{"formula": "MoP2", "sg": "Cmc2_1", "xc": "GGA-PBEsol", "a-axis length [angstrom]": 3.126, "lattice parameter b [angstrom]": 11.14, "cell parameter along the c axis [angstrom]": 4.952, "ρ [g/cm^3]": 6.078, "⟨dNN⟩ [angstrom]": 2.264, "shortest nearest-neighbor distance [angstrom]": 2.162, "measured": "a = 3.13, b = 11.12 Å (single crystal, single-crystal X-ray diffraction, on the paper's own axes)"}
{"formula": "Hf2Ti2NbN5", "sg": "Imm2", "case": "(010) surface, 8.8 Å film", "xc": "GGA-PBE", "calculated VBM–CBM gap [eV]": 0.00}